Simulation summary

Compound	Symmetry	Case	Theory	Remark	Result	observed
Sn5Te6	R-3m	neutral Te vacancy, Te-rich	r²SCAN+rVV10	-	formation enthalpy 1.19 eV	-
Rb3InAs2	Ibam	-	r²SCAN+rVV10	-	formation energy -0.59 eV/atom	-
ScCu6Si2	P4/mmm	-	r2SCAN meta-GGA	-	volumetric mass density 6.75 g/cm³; formation energy with respect to competing phases 39 meV per atom; E_coh 4.34 eV/atom; total density of states (TDOS) at E_F 0.33 per eV per atom	-
hexagonal Ca₂Rh₁₂Sb₇	P-6, #174	-	r2SCAN meta-GGA	-	volumetric mass density 9.44 g/cm³; formation energy with respect to competing phases -1 meV per atom; E_coh 4.74 eV/atom; total density of states (TDOS) at E_F 0.65 per eV per atom	-
tetragonal AgZnGaSe₃	I-42d, #122	neutral point defect V_Zn, μ_Zn at the Zn-rich limit	r2SCAN meta-GGA	-	formation enthalpy 2.84 eV	-
spinel CuZr₂S₄	-	-	r²SCAN+rVV10	-	formation energy -1.55 eV/atom	-
monoclinic Ag₂HgSnTeS₃	Cm, #8	point defect Hᵢ	the study of a defect (r²SCAN+rVV10, against HSE06's band edges)	-	ΔE_f of the defect at midgap under optimal growth conditions for its formation 0.84 eV	-
monoclinic Cu₃Ga₃Te₄Se₂	C2, #5	point defect Ni_Cu	the study of a defect (r²SCAN+rVV10, against HSE06's band edges)	-	ΔE_f of the defect at midgap under optimal growth conditions for its formation 0.60 eV	-
LuPdGa2	Cmcm	-	r2SCAN meta-GGA	-	volumetric mass density 9.91 g/cm³; formation energy with respect to competing phases -33 meV per atom; E_coh 4.34 eV/atom; total density of states (TDOS) at E_F 0.34 per eV per atom	-
orthorhombic Ni₂Pt₃	Cmmm, #65	-	r2SCAN meta-GGA	-	largest atomic magnetic moment 1.02 Bohr magnetons; μ_0M_s 0.48 T; absolute value of the spin polarization at E_F 60 %; energy change from FM to the most stable non-FM ordering 10 meV per magnetic atom	-
monoclinic CoHF₃	P2₁/c, #14	-	HSE06 hybrid DFT	-	calculated energy gap 5.17 eV	-
orthorhombic Ca₂Ni₃Ge₂	Pmma, #51	-	r2SCAN meta-GGA	-	volumetric mass density 5.35 g/cm³; formation energy with respect to competing phases -5 meV per atom; E_coh 4.21 eV/atom; total density of states (TDOS) at E_F 0.56 per eV per atom	-
monoclinic NaBi₅Nb₄O₁₈	Cm, #8	-	r2SCAN meta-GGA	-	dominant facet family's share of the equilibrium crystal shape (ECS) area 20 %	-
inverse trirutile Cr₂WO₆	-	-	r²SCAN, with HSE06's ε∞	-	max. Gamma-point phonon frequency (incl. LO/TO splitting) 848 cm-1	-
orthorhombic Pt₃Sb₂	Ibam, #72	(001) face, slab: large	r2SCAN meta-GGA	-	O adsorption energy (r2SCAN) 1.12 eV	-
orthorhombic Tb(SeO₃)Cl	Pnma, #62	-	HSE06 hybrid DFT	-	optical permittivity ε_opt 2.99; wavenumber of the lowest optical phonon at the Γ point 41 cm-1; max. Gamma-point phonon frequency (incl. LO/TO splitting) 936 cm-1	-
tetragonal PrRh₂Ge₂	I4/mmm, #139	(104) face	r2SCAN meta-GGA	-	E_surf 1.33 J m⁻²	-
trigonal Ru₁₅CuB₂₄	P3m1, #156	-	r2SCAN meta-GGA	-	formation energy -0.29 eV/atom	-
orthorhombic SrSn₂O₃	Pcca, #54	-	the study of doping limits (r²SCAN+rVV10, against HSE06's band edges)	-	Fermi-level limit for hole doping, measured upward from the top of the valence band 0.43 eV	-
rhombohedral Th₄C₃	R-3m, #166	non-spin-polarized	r²SCAN+D4	-	formation energy -0.39 eV/atom	ThC0.75 (alloy, Fm-3m): formation enthalpy -16.6 kcal/mol (298 K, oxygen bomb calorimetry)
orthorhombic YZr₄N₆	Cmcm, #63	(154) face	r2SCAN meta-GGA	-	work function φ 2.68 eV	-
tetragonal Mn₂Pd₃	I4/mmm, #139	(105) face	RPBE	on (105), with the saddle 1.23 eV below the gas	E_a(O₂(g) dissociative adsorption, RPBE) 0.00 eV	-
orthorhombic Mn₃Pt₅	Cmmm, #65	(110) face	r2SCAN meta-GGA	-	work function φ 4.37 eV	-
monoclinic Ca₂ScNbO₆	P2₁/c, #14	neutral point defect V_O, μ_O at the O-rich limit	r2SCAN meta-GGA	-	formation enthalpy 6.86 eV	-
CrB-type tantalum monoboride	-	-	r2SCAN meta-GGA	-	bulk modulus B_0 301 GPa	bulk modulus 302 GPa (compression measurement)
triclinic Li₂CaGd₃Ru₂O₁₂	P1, #1	element: Ru	r2SCAN meta-GGA	-	isomer shift range δ_max − δ_min over the ⁹⁹Ru sites 0.12 mm/s; ⁹⁹Ru quadrupole coupling 0.57 mm/s	-
orthorhombic MgZnSnO₄	Imma, #74	-	HSE06 with spin-orbit coupling where it matters, at 300 K	-	density of states effective mass for electrons m_de with the HSE06 hybrid functional 0.29 m_e	-
monoclinic Cu₂TiTe₃	C2/m, #12	-	r²SCAN+rVV10	-	elongation of the crystal's equilibrium form 1.12; equilibrium morphology flatness 1.87; dominant facet family's share of the equilibrium crystal shape (ECS) area 43 %; weighted surface energy γ̄ (Wulff shape) 0.453 J m⁻²; nanoparticle formation energy (size 5 nm) -0.390 eV/atom; equilibrium morphology sphericity 0.83	-
orthorhombic Mg₂Cu	Fddd, #70	(111) face	r2SCAN meta-GGA	-	E_surf 1.09 J m⁻²	-
tetragonal TbMn₂Ge₂	I4/mmm, #139	-	r2SCAN meta-GGA	-	formation energy -0.60 eV/atom	-
cubic Pb₆SnO₈	F-43m, #216	-	r2SCAN meta-GGA	-	G 13 GPa; modulus of elasticity 34 GPa	-
In11GaW12O48	Cmmm	-	r²SCAN+U	-	volumetric mass density 8.29 g/cm³; formation energy with respect to competing phases 2 meV per atom	-